{"compound": "In6GaAs6Sb", "space_group": "#160", "system": "under biaxial strain of +2.4% in the (0001) plane", "method": "PET-OMat-S (machine-learned potential)", "average volume per atom [A^3/atom]": 30.9}
{"compound": "Au5SnAs2", "space_group": "#71", "method": "r²SCAN+rVV10", "average volume per atom [A^3/atom]": 19.6}
{"compound": "SrAuSn2", "space_group": "#63", "method": "r2SCAN", "E_f [eV per atom]": -0.61}
{"compound": "IrC4N2H4Br2", "space_group": "#65", "method": "rVV10", "Hill-averaged shear modulus G_H [GPa]": 16.90, "Young's modulus (Voigt–Reuss–Hill average) [GPa]": 43.89, "Poisson's ratio (Hill)": 0.299}
{"compound": "Sc4As3S", "space_group": "Cmmm", "method": "r²SCAN+D3(BJ)", "E_f [eV per atom]": -1.83}
{"compound": "V2B", "space_group": "#140", "system": "pressurized to 20 GPa", "method": "PBEsol", "density of states within about 0.2 eV of the Fermi energy [states/eV per atom]": 0.574}
{"compound": "Ca2Fe2Cu", "space_group": "#71", "method": "SevenNet-l3i5 (machine-learned potential)", "remark": "not the ground state; doubtful: it relaxed to a cell whose proportions differ from the given one's by over 8%", "average volume per atom [A^3/atom]": 20.6}
{"compound": "Lu3O", "space_group": "#193", "method": "MS-B86bl", "density of states within about 0.2 eV of the Fermi energy [states/eV per atom]": 0.893}
{"compound": "Ti4RuZn", "space_group": "P4/mmm", "method": "MACE-MPA-0 (machine-learned potential)", "average volume per atom [A^3/atom]": 15.9}
{"compound": "CdCN2", "space_group": "#122", "method": "r2SCAN", "harmonic mean of the directional hole effective masses [mₑ]": 1.699}
{"compound": "V6NO", "space_group": "#148", "method": "r2SCAN", "calculated density [g/cm^3]": 6.175, "average nearest-neighbor distance [Å]": 1.963, "cell length a [Å]": 4.786, "lattice constant c [Å]": 13.65, "⟨d⟩ from the V site to its 2 NNs [Å]": 1.973}
{"compound": "TaVB4", "space_group": "#51", "method": "HSE06", "bulk modulus B_0 [GPa]": 316}
{"compound": "NiCu2", "space_group": "#65", "method": "PBEsol", "calculated energy gap [eV]": 0.00}
{"compound": "ordered Lu2Si1.5Ge0.5O7", "space_group": "#166", "method": "r2SCAN", "photon energy at which the absorption coefficient reaches 10 μm⁻¹ [eV]": 6.256, "optical reflectance for 589 nm light [%]": 11.00, "refractive index at 589 nm": 1.993, "extinction coefficient k at 589 nm": 0.000, "refractive index at 193 nm": 2.633, "extinction coefficient k at 193 nm": 0.236}
{"compound": "TiMo2Si2C5", "space_group": "#156", "method": "r2SCAN", "E_f [eV per atom]": 0.02}
{"compound": "RhPt3", "space_group": "#221", "system": "(001) biaxial strain, ε_∥ = +2.4%, ε_⊥ = 0", "method": "HISS", "calculated energy gap [eV]": 0.00}
{"compound": "hexagonal LiO", "space_group": "P63/mmc", "system": "+0.75% uniaxial strain along [1-100]", "method": "GLLB-SC", "calculated energy gap [eV]": 4.69, "measured": "unstrained LiO (P63/mmc): optical gap 3.0 eV (powder, 295 K, UV/Vis diffuse reflectance)"}
{"compound": "ordered Sc0.4In0.4Ga0.2N", "space_group": "#166", "method": "PBEsol", "ε(0)": 43.0}
{"compound": "NiGe", "space_group": "P213", "system": "+2% uniaxial strain along [111]", "method": "r2SCAN", "average volume per atom [A^3/atom]": 12.8, "measured": "unstrained NiGe (Pnma): volume 13.40 Å³/atom (diffraction)"}
{"compound": "AgF2", "space_group": "#71", "method": "HSE06+D3(BJ)", "remark": "doubtful: the run may have ended in a false, metastable or unconverged electronic or spin state", "density of states within about 0.2 eV of the Fermi energy [states/eV per atom]": 0.152, "average band velocity magnitude at E_F [10⁵ m/s]": 8.487}
{"compound": "Al3CoNi", "space_group": "P3m1", "system": "on the lattice of Al3NiPt", "method": "PET-OMat-S (machine-learned potential)", "single-crystal elastic constant C44 [GPa]": 63.41, "Poisson's ratio (Hill)": 0.213, "longitudinal acoustic velocity (polycrystalline average) [km/s]": 6.230, "v_t (polycrystal) [km/s]": 3.763, "Debye temperature from elastic constants [K]": 501.2}
{"compound": "Co3Cu5", "space_group": "#123", "method": "r2SCAN", "E_f [eV per atom]": 0.12}
{"compound": "ordered YSc0.5In0.5N2", "space_group": "#119", "method": "PET-MAD-S 1.6 (machine-learned potential)", "E_f [eV per atom]": -1.51}
{"compound": "MoFeB2", "space_group": "#62", "method": "PBEsol", "average volume per atom [A^3/atom]": 9.1}